Calculated properties

formula & symmetry & case & functional & remark & result & experimental value \\
\hline
cubic perovskite SrCoO3 & Pm-3m & no spin & GGA-PBEsol & doubtful: it includes the strain energy of another functional's geometry & energy relative to the ferromagnetically initialized state 432.3 meV per Co atom & - \\
Ta2O5 & Cm & +1.5% uniaxial strain along [001] & MACE-MPA-0+D3(BJ) (machine-learned potential) & - & cell volume per atom 13 Å³/atom & unstrained Ta2O5 (Pmmm): volume = 12.73 Å³/atom (diffraction) \\
Co2NiSi6 & I4/mmm & +2% uniaxial strain along [110], other dimensions held & AM05 & - & near-Fermi-level density of states (DOS, window half-width ≈ 0.2 eV) 0.260 states/eV per atom & - \\
W2TeO9 & Cmmm & - & GGA-PBE & - & longest Te bond length in the first coordination shell 1.931 Å & - \\